PBE0-1/3 gives CdZn2SSe2 [Imm2] a calculated energy gap of 3.5 eV.
HSE predicts that AuIn2Cu2Sb [R-3m, rhombohedral] has a calculated energy gap of 0.0 eV.
In experiments on RbYS2 (R-3m), the band gap is 4.04 eV (doped, band edge in photoluminescence excitation). DD-RSH-CAM+SOC predicts that RbYS2 [P63/mmc, hexagonal] has a calculated energy gap of 4.1 eV.
In the lab, unstrained MnCu2Al (Heusler, Fm-3m) shows a band gap of 0 eV (metallic, no gap). TPSS gives MnCu2Al [Fm-3m, cubic] (lattice parameters set to MnNi2Al values) a calculated energy gap of 0.0 eV.
r²SCAN gives Pb2Sn2SeS2Te [Pmmm, orthorhombic] a calculated energy gap of 0.0 eV.
HSE predicts that D022 VNi3 (+1.5% (001) biaxial strain, out-of-plane dimension fixed) has a calculated energy gap of 0.0 eV.
B3PW91 gives ScAgSe2 [P3m1, trigonal] (lattice parameters set to ScAgS2 values) a calculated energy gap of 2.1 eV.
WC predicts that Sc2GaAlN4 [P4/mmm, tetragonal] (at 4.5 gigapascals) has a calculated energy gap of 0.4 eV.
HSE gives ZrRuFeSn [F-43m] (+0.8% uniaxial strain along [110]) a calculated energy gap of 1.2 eV.
r2SCAN0 gives AlSiTe3 [C2/m, monoclinic] (+1.5% equibiaxial strain in (001)) a calculated energy gap of 2.5 eV.
r²SCAN gives Ru6Ge2Si [P-6, hexagonal] (lattice parameters set to Pd6Ge2Si values) a calculated energy gap of 0.0 eV.
vdW-DF2 gives Ba2N2H [C2/c, monoclinic] a calculated energy gap of 0.0 eV.
Experiment gives MgO2 (Pa-3) an optical gap of 4.41 eV (nanostructure, UV-Vis absorption). evGW0@PBEsol predicts that magnesium peroxide [Pa-3, cubic] (-3% equibiaxial strain in (001)) has a calculated energy gap of 8.0 eV.
OFR2 gives LaAuSn [P63mc, hexagonal] (+1% equibiaxial strain in (0001)) a calculated energy gap of 0.0 eV.
When Ga0.75Al0.25N (alloy, P63mc) is measured, the band gap is 3.95 eV (film, 106 nm, 300 K, spectroscopic ellipsometry). AM05 gives ordered Ga0.75Al0.25N [R3m, rhombohedral] a calculated energy gap of 2.2 eV.
HSE predicts that HfTaNi2Ge4 [P4mm, tetragonal] has a calculated energy gap of 0.0 eV.
HSE gives τ-manganese aluminum [P4/mmm, tetragonal] (+1% strain along [100], no Poisson relaxation) a calculated energy gap of 0.0 eV.
r²SCAN gives W2VSi2C5 [P3m1] a calculated energy gap of 0.0 eV.
Experiment gives TaNO (P21/c) a band gap of 2.5 eV (approximate value). HSE gives beta-TaNO [P21/c, monoclinic] a calculated energy gap of 3.1 eV.
HISS+SOC gives Be2Zn2S3Se [Pm, monoclinic] a calculated energy gap of 4.1 eV.
Measurements on GaTaO4 (P2/c) find a band gap of 4.61 eV (powder, diffuse reflectance). HSE predicts that gallium tantalate [F-43m, cubic] has a calculated energy gap of 6.4 eV.
WC gives Rb2PdF3Cl [Amm2, orthorhombic] (sheared by +4.5% between the [001] and [010] axes) a calculated energy gap of 1.6 eV.
r²SCAN predicts that TaMo5 [P-1, triclinic] has a calculated energy gap of 0.0 eV.
HISS+SOC gives Cu3Ni3Sn2 [Fmmm, orthorhombic] (+3% (100) biaxial strain, out-of-plane dimension fixed) (remark: doubtful: it relaxed to a cell whose proportions differ from the given one's by over 8%) a calculated energy gap of 0.0 eV.